| formula | symmetry | system | experiment | functional | remark | result |
|---|---|---|---|---|---|---|
| potassium manganese chloride | P4/mbm, #127 | (101) slab, 8.1 Å slab | - | PBEsol+DMFT | not the ground state | long-time d-shell moment in the paramagnet (maximum over sites) 4.859 Bohr magnetons; largest instantaneous d-shell moment m_inst 4.873 Bohr magnetons |
| Ti3Si5C8 | Pm | neutral Ti vacancy (site 1 of 3), 32-atom cell, from the pure elements | - | r2SCAN+D3(BJ)-ATM | - | E_form 4.02 eV |
| silver tetracyanoborate | P-43m, #215 | Ni on the Ag site (Ni_Ag), 1 out of 4 | - | HSE | - | computed width of the largest electronic gap close to EF 1.781 eV; computed electronic gap between occupied and empty levels 1.184 eV; net magnetic moment of the simulation cell (spin only) 1 Bohr magnetons; largest atomic spin magnetic moment 1.055 Bohr magnetons |
| Cu2InAlS4 | I-42m | (100) surface, 10.8 Å film | - | HSE | - | computed Eg (direct) 1.826 eV |
| LaN2 | I4/mmm, #139 | - | - | rMS-RPBEl | - | near-Fermi-level density of states (DOS, window half-width ≈ 0.4 eV) 0.572 states/eV per atom |
| filled beta-Mn-type Mo3Pd2N | - | (001) slab, 8.5 Å slab | - | HSE03 | - | workfunction 4.28 eV |
| Ca2PN3 | Cmce, #64 | (001) slab, 16.8 Å slab | - | HSE | - | computed bandgap energy 3.49 eV |
| La6In2C | Fm-3m, #225 | neutral native In interstitial (In_i), calculated in a cell of 36 atoms | - | LDA | - | near-Fermi-level density of states (DOS, window half-width ≈ 0.4 eV) 0.947 states/eV per atom |
| Sc6Zr3SO2 | C2/m, #12 | - | - | LDA | - | near-Fermi-level density of states (DOS, window half-width ≈ 0.4 eV) 0.998 states/eV per atom |
| alpha-NbPd3 | - | Al on the Nb site (Al_Nb), 1 out of 9 | - | GGA-PBEsol | - | near-Fermi-level density of states (DOS, window half-width ≈ 0.4 eV) 0.484 states/eV per atom |
| PbHfO3 | R3c | Ag substituting for Pb, 1 in 6 | undoped PbHfO3 (perovskite, Pbam): band gap = 3.4 eV (optical measurement) | HSE | - | computed width of the largest electronic gap close to EF 3.022 eV; computed electronic gap between occupied and empty levels 0.964 eV; net magnetic moment of the simulation cell (spin only) 1 Bohr magnetons; largest atomic spin magnetic moment 0.193 Bohr magnetons |
| RuNi3Al4 | P4/mmm, #123 | (110) slab, 4.2 Å slab | - | HSE | - | computed bandgap energy 0.00 eV |
| digallium pentatelluride | C2/m, #12 | - | Ga2Te5 (I4/m): smallest direct gap = 1.36 eV (film, optical absorption corrected for scattering) | r2SCAN+D3(BJ) | - | computed bandgap energy 0.55 eV |
| Zr2Ga | P63/mmc | neutral Zr interstitial, 36-atom cell | - | r²SCAN | - | largest host-atom relaxation distance 1.251 Å |
| BaH4O2Br2 | C2/c, #15 | - | - | HSE | - | computed Eg (direct) 5.671 eV |
| Pd7InSb2 | I4/mmm, #139 | (100) slab, 8.0 Å slab | - | SOGGA | doubtful: it includes the strain energy of another functional's geometry | specific surface energy 1.34 J/m2 |
| LaPtAs | P6_3/mmc, #194 | Ag on the Pt site (Ag_Pt), 1 out of 8 | - | r2SCAN+D3(BJ) | - | energy of substitution 1.62 eV |
| Rb2AgTaS4 | Fddd, #70 | (010) slab, 16.9 Å slab | - | GGA-PBEsol | - | conduction band minimum below the vacuum level 3.04 eV |
| ScAg4 | I4/m, #87 | (110) slab, 4.6 Å slab | - | r²SCAN | doubtful | near-Fermi-level density of states (DOS, window half-width ≈ 0.2 eV) 0.521 states/eV per atom |
| BaCdOPo | P6_3mc, #186 | (11-20) slab, 11.1 Å slab | - | r2SCAN+D4 | - | conduction band minimum below the vacuum level 2.77 eV |
| FeNi6 | R-3 | (10-11) surface, 4.1 Å film | - | HLE17 | - | magnetization M 1.05 μB per atom |
| Hg2Zn2S3Te | Pm, #6 | Ga on the Zn site (Ga_Zn) (site 2 of 4), 1 out of 8 | - | r²SCAN | - | a-axis length 7.180 Å; unit cell dimension b 4.106 Å; c 13.62 Å; mean distance between the dopant and its 4 nearest neighbours 2.415 Å; change in cell volume per atom 1.160 % |
| AgTl3Te2 | P21/c | Hg substituting for Tl (12-fold site), 1 in 12 | - | LDA | doubtful: it includes the strain energy of another functional's geometry | energy of substitution 0.75 eV |
| Y2PdGe2 | P4/mbm, #127 | (100) slab, 13.5 Å slab | - | optB88-vdW | doubtful: it includes the strain energy of another functional's geometry | specific surface energy 1.29 J/m2 |
| In2Ga2PSb3 | P3m1, #156 | neutral missing P atom (V_P), calculated in a cell of 32 atoms | - | r²SCAN | - | average outward displacement of the defect's nearest neighbors -0.277 Å; largest host-atom relaxation distance 0.803 Å |
| Ba3La4O9 | R3, #146 | - | - | HSE | - | computed bandgap energy 4.43 eV |
| Ca2AgAl7 | P4mm | neutral Ag vacancy, 40-atom cell | - | LDA | - | near-Fermi-level density of states (DOS, window half-width ≈ 0.4 eV) 0.295 states/eV per atom |
| LaRhGe | I41md | (110) surface, 4.6 Å film | - | HSE | - | workfunction 3.06 eV |
| Y6BiSe5 | C2/m, #12 | (010) slab, 6.1 Å slab | - | r²SCAN | - | near-Fermi-level density of states (DOS, window half-width ≈ 0.2 eV) 0.641 states/eV per atom |
| MgCd2SSe2 | Cmc2_1, #36 | (100) slab, 12.6 Å slab | - | r²SCAN | - | conduction band minimum below the vacuum level 4.07 eV |
| V3Fe4Ga | Pmmm | - | - | r²SCAN | doubtful | a-axis length 2.991 Å; unit cell dimension b 4.124 Å; c 8.201 Å; ρ 7.319 g/cm³; average nearest-neighbour interatomic distance 2.516 Å; V–neighbour distance averaged over the 8 closest atoms 2.537 Å |
| MgRh3In2 | P-3m1 | (11-20) surface, 8.9 Å film | - | GGA-PBEsol | - | near-Fermi-level density of states (DOS, window half-width ≈ 0.2 eV) 0.553 states/eV per atom |